r2SCAN+rVV10 gives Cs₂W₃Mo₃Te₆ (space group P-6, no. 174) a K0 of 32 GPa.
DFT-r2SCAN gives LuSb₃O₆ (space group Pc, no. 7) a K0 of 39 GPa.
DFT-r2SCAN gives Ti₄TaN₅ (space group C2/m, no. 12) a K0 of 302 GPa.
DFT-r2SCAN predicts that Sr₆TeO₆F₆ (space group R-3, no. 148) has a K0 of 86 GPa.
DFT-r2SCAN predicts that LuInO₃ (space group R-3, no. 148) has a K0 of 170 GPa.
DFT-r2SCAN predicts that BaMg₂Si₂O₇ (space group Cmcm, no. 63) has a K0 of 89 GPa.
DFT-r2SCAN predicts that TlSc₄Te₇ (space group P-3m1, no. 164) has a K0 of 23 GPa.
DFT-r2SCAN gives CaDy₃CrMn₃B₁₆ (space group Pm, no. 6) a K0 of 182 GPa.
DFT-r2SCAN gives LaSi2 (space group P42/mmc) a K0 of 82 GPa.
r2SCAN+rVV10 gives P₂O₃ (phosphorus trioxide) (space group P2₁/c, no. 14) a K0 of 19 GPa.
r2SCAN+U gives FePt₂TaO₈ (space group Immm, no. 71) a K0 of 246 GPa.
In the lab, MoSe2 (2H, P63/mmc) shows a bulk modulus of 45.7 GPa (high-pressure X-ray diffraction). r2SCAN+rVV10 gives MoSe₂ (molybdenum diselenide) (space group P-6m2, no. 187) a K0 of 50 GPa.
r2SCAN+rVV10 gives Zr₃Ag (space group Fm-3m, no. 225) a K0 of 96 GPa.
DFT-r2SCAN predicts that RbY₂BiAl₂Ti₂O₁₂ (space group Cm, no. 8) has a K0 of 150 GPa.
DFT-r2SCAN predicts that HfZrC (space group C2/m, no. 12) has a K0 of 130 GPa.
r2SCAN+rVV10 predicts that Zn12GaAl3Sb8Te10 (space group P21212) has a K0 of 51 GPa.
r2SCAN+rVV10 predicts that GaAl₂Si₂As₃ (space group P6₃mc, no. 186) has a K0 of 81 GPa.
r2SCAN+rVV10 gives NH4Zn4RhZr3F24 (space group P1) a K0 of 26 GPa.
DFT-r2SCAN predicts that Mo4Ga3Al17 (space group P321) has a K0 of 132 GPa.
r2SCAN+U predicts that MnTi₂O₅ (space group Cmcm, no. 63) has a K0 of 179 GPa.
r2SCAN+D4 gives Pt2ThS4 (space group I41/a) a K0 of 113 GPa.
r2SCAN+rVV10 predicts that L12 Zr₃In has a K0 of 102 GPa.
r2SCAN+U gives Cu3Ti2O6 (space group C2/m) a K0 of 73 GPa.
DFT-r2SCAN predicts that HfTaWB₂ (space group P4₂/mnm, no. 136) has a K0 of 264 GPa.
Measurements on YAlO3 (GdFeO3-type perovskite, Pnma) find a bulk modulus of 192 GPa (isothermal, from high-pressure compression). DFT-r2SCAN gives YAlO₃ (yttrium orthoaluminate) (space group P6₃cm, no. 185) a K0 of 181 GPa.
r2SCAN+rVV10 predicts that CdIn3AsSe4 (space group P3m1) has a K0 of 37 GPa.
DFT-r2SCAN gives CuSbTe₂ (copper antimony ditelluride) (space group P3m1, no. 156) a K0 of 54 GPa.
DFT-r2SCAN predicts that Li₂MgGeO₄ (lithium magnesium germanate) (space group Pmn2₁, no. 31) has a K0 of 91 GPa.
r2SCAN+U predicts that BeAl₂TiO₆ (space group Pnma, no. 62) has a K0 of 231 GPa.
r2SCAN+rVV10 gives Ag₂NOF₇ (space group P2₁, no. 4) a K0 of 27 GPa.
r2SCAN+rVV10 gives NiPtS₂Br₂ (space group P-3m1, no. 164) a K0 of 40 GPa.
r2SCAN+rVV10 gives PbSn₇O₁₆ (space group Cmmm, no. 65) a K0 of 204 GPa.